{"formula": "Sr2HfBiO6", "sg": "C2/m", "xc": "DFT (PBEsol)", "remark": "doubtful: the average over energy may be far from the value at the Fermi level itself, and can even change the other way", "D(E) averaged from about 0.4 eV below to about 0.4 eV above E_F [states/eV per atom]": 0.209}
{"formula": "KZrTe2", "case": "(11-20) film, roughly 8 angstroms thick, using the ordered phase's crystallographic axes, outermost potassium atoms replaced by cesium", "xc": "DFT (r2SCAN)", "work function Φ [eV]": 2.84}
{"formula": "Ba4Mg2RhCu", "sg": "P-6m2", "case": "neutral Mg-on-Cu antisite, 32-atom cell, from the pure elements", "xc": "vdW-DF2", "remark": "doubtful: it includes the strain energy of another functional's geometry", "formation enthalpy [eV]": 0.96}
{"formula": "Pd2CuSn", "sg": "P4/mmm", "case": "neutral V_Sn, 32-atom supercell, elemental reference states", "xc": "r2SCAN+rVV10", "formation enthalpy [eV]": 1.85}
{"formula": "Sc4SbTe4", "sg": "C2/m", "xc": "DFT (r2SCAN)", "unit cell dimension a [Å]": 13.82, "lattice constant b [Å]": 4.145, "length of lattice vector c [Å]": 10.20}
{"formula": "SrCu2GeS4", "sg": "P3221", "case": "neutral S-on-Cu antisite, 24-atom cell", "xc": "DFT (r2SCAN)", "average outward movement of the atoms coordinating the defect site [Å]": 0.084, "maximum host-atom displacement [Å]": 0.738}
{"formula": "epsilon-FeSi", "sg": "P213", "case": "(001) surface, 4.4 Å film", "xc": "DFT (r2SCAN)", "average nearest-neighbor distance [Å]": 2.319, "height difference between the highest and lowest nuclei in the film [Å]": 3.163, "shortest interatomic distance d_min [Å]": 2.280}
{"formula": "SnPb5SeTe5", "sg": "Pm", "xc": "hybrid DFT (HSE06)", "unit cell dimension a [Å]": 7.895, "lattice constant b [Å]": 4.547, "length of lattice vector c [Å]": 11.19, "density [g cm⁻³]": 7.737, "average nearest-neighbor distance [Å]": 3.094, "conventional-cell β [deg]": 90.39}
{"formula": "Pd13Si2 (010) surface", "sg": "P-1", "case": "slab thickness = 12.0 Å", "xc": "WC", "D(E) averaged from about 0.2 eV below to about 0.2 eV above E_F [states/eV per atom]": 0.785}
{"formula": "Co8Ni", "sg": "I4/mmm", "case": "neutral H interstitial, 27-atom cell, Ni-rich", "xc": "hybrid DFT (HSE06)", "remark": "doubtful: it includes the strain energy of another functional's geometry", "formation enthalpy [eV]": 0.43}
{"formula": "NbW4S10", "sg": "Cm", "case": "sheet, thickness of 2 layers", "xc": "DFT (r2SCAN)", "D(E) averaged from about 0.2 eV below to about 0.2 eV above E_F [states/eV per atom]": 0.241}
{"formula": "Hf2Au3", "case": "(110) film, around 7 angstroms thick, outermost gold swapped out for copper", "xc": "DFT (PBEsol)", "work function Φ [eV]": 4.22}
{"formula": "BaGa", "sg": "P63/mmc", "case": "(11-20) surface, 16.8 Å film", "xc": "BEEF-vdW", "remark": "doubtful", "D(E) averaged from about 0.2 eV below to about 0.2 eV above E_F [states/eV per atom]": 1.107}
{"formula": "MgLu2TiO6 (11-20) surface", "sg": "R-3", "case": "slab thickness = 10.9 Å", "xc": "hybrid DFT (HSE06)", "theoretical minimum direct band gap [eV]": 5.008}
{"formula": "ScVO4 (scandium vanadate)", "sg": "P2/c", "xc": "DFT (r2SCAN)", "shortest interatomic distance d_min [Å]": 1.706}
{"formula": "CoNi3", "sg": "R-3m", "xc": "DFT (r2SCAN)", "unit cell dimension a [Å]": 4.933, "length of lattice vector c [Å]": 6.039, "density [g cm⁻³]": 9.197, "average nearest-neighbor distance [Å]": 2.466, "Co–neighbour distance averaged over the 12 closest atoms [Å]": 2.466}
{"formula": "HfSe3 (hafnium triselenide)", "sg": "P21/m", "case": "Al_Se (site 2 of 3), 1 out of 24", "xc": "PET-OMat-S+D3(BJ) (machine-learned potential)", "substitutional energy [eV]": 0.02}
{"formula": "fergusonite YNbO4", "sg": "C2/c", "case": "In substituting for Y, 1 in 4", "xc": "OFR2", "remark": "doubtful: it includes the strain energy of another functional's geometry", "substitutional energy [eV]": 6.05}
{"formula": "PdTl2Br6", "sg": "Fm-3m", "xc": "DFT (PBEsol)", "remark": "doubtful: the gap is so narrow that the bands may be inverted", "m_h* (harmonic average over directions) [m0]": 1.031}
{"formula": "Cu2AgAsS4", "sg": "C2", "xc": "DFT (r2SCAN)", "density [g cm⁻³]": 4.662, "average nearest-neighbor distance [Å]": 2.291, "Cu–neighbour distance averaged over the 4 closest atoms [Å]": 2.300, "Ag–neighbour distance averaged over the 4 closest atoms [Å]": 2.496}
{"formula": "PdSn4", "sg": "Ccce", "xc": "DFT (PBEsol)", "formation energy [eV per atom]": -0.30, "experiment": "formation enthalpy -135 kJ/mol"}
{"formula": "K2VBr6", "case": "(111) film, roughly 12 angstroms thick, using the ordered phase's crystallographic axes", "xc": "DFT (LDA)", "D(E) averaged from about 0.2 eV below to about 0.2 eV above E_F [states/eV per atom]": 0.721, "spin polarisation of the electronic states near the Fermi level [%]": 100, "largest on-site spin moment [μB]": 1.203}
{"formula": "AgCu2PS4", "sg": "Pmn21", "xc": "hybrid DFT (HSE06)", "theoretical largest energy gap near the Fermi level [eV]": 2.492, "theoretical ε(lowest unoccupied) − ε(highest occupied) [eV]": 2.492}
{"formula": "Ta2CN", "sg": "P-6m2", "case": "(11-20) surface, 7.4 Å film", "xc": "DFT (PBEsol)", "work function Φ [eV]": 4.46}